According to GGA-PBEsol, cubic mercury difluoride has a volume of 14.4 Å³/atom. In the lab, it shows a volume of 14.17 Å³/atom (diffraction).
According to r²SCAN, nickel tungsten oxide [P2/c] (spin polarization neglected) has a volume of 10.3 Å³/atom. Experimentally, NiWO4 (P2/c) has a volume of 10.65 Å³/atom (diffraction).
According to r2SCAN+rVV10, ZrTaCN [R3m] (+4.5% biaxial strain in the (0001) plane) has a volume of 12.3 Å³/atom.
According to GGA-PBE, Ti₅RuAlC₃ [R3m] (uniaxially strained by +2% along [0001]) has a volume of 12.9 Å³/atom.